Task: estimate the r2SCAN result for lacunar spinel GaMo4S8 [F-43m].
Answer: calculated E_gap 0.32 eV

Task: estimate the r2SCAN result for D019 Fe3Ge [P63/mmc].
Answer: magnetization M 1.91 μB/atom
Measurements on it find a net moment of 1.5 μB/atom (by magnetisation measurements).

Task: estimate the r2SCAN with the RPA's correction result for tetragonal Pd3Hg [I4/mmm].
Answer: mean energy of a vacancy set including the random-phase approximation correction 1.40 eV

Task: estimate the r2SCAN result for a (10-12)-oriented surface of hexagonal Hf2GeN [P63/mmc].
Answer: surface energy σ 1.77 J/m²

Task: estimate the r2SCAN result for YIn(BO3)2 [R-3].
Answer: shear modulus G 67 GPa and elastic modulus 176 GPa

Task: estimate the r2SCAN result for monoclinic ZnBe2Se3 [Cc].
Answer: ρ 4.69 g/cm³, energy relative to competing phases 13 meV/atom and crystal binding energy relative to isolated atoms 3.67 eV/atom

Task: estimate the r2SCAN result for trigonal CuSi35C36 [P3m1].
Answer: shear modulus G 191 GPa and elastic modulus 447 GPa

Q: What does r2SCAN+rVV10 give for monoclinic La4Al2O9 [P21/c]?
A: The ρ is 5.33 g/cm³, the energy relative to competing phases is 45 meV/atom and the crystal binding energy relative to isolated atoms is 7.00 eV/atom.

Task: estimate the r2SCAN result for a (100)-oriented surface of cubic tantalum monocarbide.
Answer: E_vac − EF 3.60 eV
In experiments on TaC (Fm-3m), the work function is 3.93 eV (298 K).

Task: estimate the r2SCAN result for triclinic ReSi7O16 [P1].
Answer: ρ 2.85 g/cm³, energy relative to competing phases 132 meV/atom and crystal binding energy relative to isolated atoms 6.29 eV/atom

Q: What does r2SCAN give for orthorhombic Y16AlSi31 [Fmm2]?
A: The average volume per atom is 19.2 A^3/atom.

Q: What does r2SCAN+rVV10 give for a (001)-oriented surface of tetragonal Na2HgSnTe4 [I-4]?
A: The surface energy σ is 0.32 J/m².

Q: What does r2SCAN give for a dilute Nb impurity in orthorhombic V4SiC2 [Cmcm]?
A: The E_sol(Nb) is -0.79 eV, the heat of solution of niobium at its solubility limit is -0.15 eV and the misfit volume of Nb is 4.7 Å^3.

Q: What does HSE06 give for Cu2InBS4 [I-42m]?
A: The calculated minimum direct band gap is 1.42 eV and the calculated Eg (with SOC) is 1.41 eV.

Q: What does the study of a defect (r2SCAN+rVV10, along one configuration coordinate) give for a mercury-on-arsenic substitution in anorpiment (arsenic(III) sulfide)?
A: The defect emission linewidth (FWHM) at T = 300 K is 0.40 eV and the Huang-Rhys factor of the defect is 22.7.

Q: What does r2SCAN+rVV10 give for BiPtSe [P213]?
A: The enthalpy of formation is -0.39 eV/atom.